Computed values

CErFe₂Ge₂ in P4/mmm, No. 123
functional: r2SCAN meta-GGA
mass per unit volume: 8.59 g cm⁻³
decomposition energy ΔE_d (compound minus competing phases): 175 meV atom⁻¹
DOS(E_F): 0.34 per eV per atom

GaTc₂Ti in Fm-3m, No. 225
functional: DFT (PBEsol)
compression modulus: 221 GPa

cubic BaMoO₃
functional: r2SCAN+rVV10
net magnetization: 0.00 μB/atom

Al₃GaSb₄ in I-42m, No. 121, temperature: 300
functional: r2SCAN+rVV10
c-axis phonon thermal conductivity κ_ph at T = 300 K (Boltzmann transport equation, r²SCAN meta-GGA): 39.38 W/m·K

LaNO₅Ta₂ in P4/mmm, No. 123, wavelength: 193
functional: HSE06 with independent particles, at long wavelengths
static refractive index (HSE06, independent-particle approximation): 2.23
static-limit birefringence Δn(0) at the HSE06 independent-particle level: 0.155

Zr2B2N in R-3m
functional: r2SCAN meta-GGA
ρ(300 K): 12.6 uOhm cm

O₄Sn₂Ti in P4₂/mbc, No. 135, temperature: 300
functional: r2SCAN+U
phonon thermal conductivity κ_ph in the direction where it is highest, from the Boltzmann equation with r2SCAN+U at 300 K: 6.58 W/m·K
r2SCAN+U BTE mean phonon thermal conductivity at 300 K neglecting phonon-isotope scattering: 4.06 W/m·K
Γ_4ph/Γ_total of heat-carrying phonons at 300 K (r2SCAN+U, BTE): 10.5 %
r2SCAN+U BTE phonon MFP at 50% thermal conductivity accumulation at 300 K: 35.8 nm
κ_ph,a (300 K, r2SCAN+U BTE): 2.72 W/m·K
r2SCAN+U phonon thermal conductivity in the b direction at 300 K from the Boltzmann transport equation: 2.72 W/m·K

KGa5SnAsP5 in P3m1
functional: HSE06 hybrid DFT
V/N: 22.7 Å³ per atom

IPSb₂Te in R3m, No. 160
functional: rev-vdW-DF2
E_form: -0.07 eV per atom

Cd₃Cu₆S₁₂Sb₄ in R3, No. 146, temperature: 300
functional: r2SCAN meta-GGA
lattice contribution to the thermal conductivity at 300 K, maximized over direction (Boltzmann equation, r2SCAN functional): 2.53 W/m·K
lattice contribution to the thermal conductivity at 300 K (directional average, single isotope per element, r2SCAN + BTE): 2.54 W/m·K
r2SCAN BTE 4ph share of heat-carrying phonon scattering at T = 300 K: 12.5 %
mean free path above which phonons carry half of the heat at 300 K (Boltzmann transport, r²SCAN): 99.0 nm
lattice thermal conductivity along the a axis at 300 K from the Boltzmann transport equation with r2SCAN: 2.53 W/m·K
lattice thermal cond. κ_latt ∥ b (T = 300 K, r2SCAN, Boltzmann eq.): 2.53 W/m·K

CdS₂Zn in P-4m2, No. 115
functional: r2SCAN+rVV10
compression modulus: 71 GPa

C₂Li₂ in P6₃/mmc, No. 194
functional: r2SCAN+rVV10
net magnetization: 0.00 μB/atom

C₂SiTh in I-42d, No. 122
functional: r2SCAN meta-GGA
mass per unit volume: 8.42 g cm⁻³
decomposition energy ΔE_d (compound minus competing phases): 290 meV atom⁻¹
cohesive energy: 6.59 eV per atom

β-SeSn
functional: rev-vdW-DF2
V/N: 26.8 Å³ per atom
observed: SeSn (Fm-3m): volume = 27.27 Å³/atom (diffraction)

ZnAlB6 in Cmce
functional: r2SCAN meta-GGA
mass per unit volume: 3.46 g cm⁻³
decomposition energy ΔE_d (compound minus competing phases): 211 meV atom⁻¹
cohesive energy: 5.11 eV per atom
DOS(E_F): 0.09 per eV per atom

Al₃Ga₃OsRu₂ in P4/nmm, No. 129
functional: r2SCAN meta-GGA
compression modulus: 189 GPa